DFT results

## hcp Hf (space group #194)
PET-OMat-S (machine-learned potential) results
cell volume per atom: 22.4 A^3/atom
experimental value: volume = 22.38 Å³/atom (diffraction)

## (11-20) Al3As2Sb surface (space group #156), 10.3 Å thick
DFT (PBE) results
IP: 5.04 eV

## Mg2Pt2TiMnO8 (space group C2/m)
PET-OMat-S (machine-learned potential) results
G_Hill: 38.94 GPa
Hill-averaged Young's modulus: 105.1 GPa
ω_max(Γ) of the simulation cell: 674.8 1/cm
VRH Poisson's ratio: 0.349
longitudinal wave speed cL in a polycrystal: 5.160 km/s
transverse acoustic velocity vT in polycrystalline form: 2.482 km/s

## (11-20) C3Mo2W surface (space group #187), 4.3 Å thick
DFT-LDA results
work function Φ: 4.63 eV

## Ag2Cr3S6Te (space group #189)
rev-vdW-DF2 results
remark: doubtful: it includes the strain energy of another functional's geometry
formation energy per atom: -0.54 eV atom⁻¹

## AlGaNbSb2Sc (space group #8)
DFT (PBEsol) results
cell volume per atom: 19.3 A^3/atom

## C4Hf3Nb (space group #166)
DFT (PBE) results
lattice parameter along the a axis: 3.257 angstrom
cell length c: 31.93 angstrom
crystal density: 11.49 g/cm^3
mean nearest-neighbour distance: 2.294 angstrom
minimum nearest-neighbour distance: 2.269 angstrom

## B4ScTi (space group #71)
DFT (PBE) results
formation energy per atom: -0.93 eV atom⁻¹

## C6Nb3Si2Zr (space group #156)
r2SCAN meta-GGA results
lattice parameter along the a axis: 3.309 angstrom
cell length c: 16.79 angstrom

## GeN2OSi (space group #9)
DFT (PBE) results
cell volume per atom: 13.2 A^3/atom

## O2Si (space group #5), N substitutional on O (N_O) (site 3 of 5), site fraction 1/16
DFT (PBEsol) results
total spin moment per cell: 1 Bohr magnetons
highest spin magnetic moment among all atomic sites: 0.537 Bohr magnetons

## S7TeW4 (space group #156), neutral W vacancy (V_W) (site 3 of 4), vs. pure elements, 36 atoms/cell
r2SCAN+D3(BJ) results
defect formation enthalpy ΔHf: 6.47 eV

## AgAlO12Sb4 (space group #10), neutral Sb vacancy (V_Sb) (site 1 of 2), cell size N_atoms = 36
DFT (PBE) results
average nearest-neighbor outward relaxation at the defect site: 0.102 angstrom
largest atomic shift in the host crystal: 0.374 angstrom

## (11-20) AsIn2Sb surface (space group #156), 6.7 Å thick
DFT (PBEsol) results
surface energy: 0.43 J m-2

## Nb4C4N (space group Cm)
DFT (PBE) results
cell volume per atom: 12.0 A^3/atom

## Pb5SnS4Se2 (space group P-1)
SCAN results
theoretical largest energy gap near the Fermi level: 0.480 eV
theoretical energy of the lowest unoccupied state relative to the highest occupied state: 0.480 eV

## SrCuO2 (space group Cmcm), (001) surface, 5.9 Å film
DFT (PBEsol) results
surface energy: 1.06 J m-2

## (001) rock-salt AsLa surface (space group #225), 6.2 Å thick
PBE+SOC results
work function Φ: 3.54 eV

## B2Fe3Ni (space group #42)
DFT (PBEsol) results
mean density of states in a window of roughly ±0.4 eV centred on EF: 0.778 states/eV per atom
spin polarisation of the electronic states near the Fermi level: -20.49 %
highest spin magnetic moment among all atomic sites: 1.974 Bohr magnetons

## Hf3N4Zr (space group #221)
PET-OMat-S (machine-learned potential) results
cell volume per atom: 11.8 A^3/atom

## (11-20) GaInTe2 surface (space group #166), 6.4 Å thick
DFT (PBE) results
work function Φ: 4.26 eV

## AlGaN3Y (space group #8)
SevenNet-0 (machine-learned potential) results
bulk modulus B: 150 GPa

## C2TaV (space group #166)
DFT (PBE) results
cell volume per atom: 10.2 A^3/atom

## Pd2Si (space group P-62m), (10-10) surface, 11.1 Å film
DFT-LDA results
surface energy: 1.88 J m-2